First-principles data

Experiment gives C4H14O6P2Sn (P21/c) a volume of 10.23 Å³/atom (150 K, diffraction). Calculations on C4H14O6P2Sn in P2_1/c with r²SCAN+rVV10 yield an atomic volume of 9.6 Å³ per atom. With r²SCAN, we obtain for Ba2PdPtO6 in P-3m1 a hull distance of 32 meV/atom, a cohesive energy per atom of 4.76 eV per atom, a ρ_calc of 7.42 g/cm3 and a formation energy per atom including spin-orbit coupling of -1.678 eV per atom.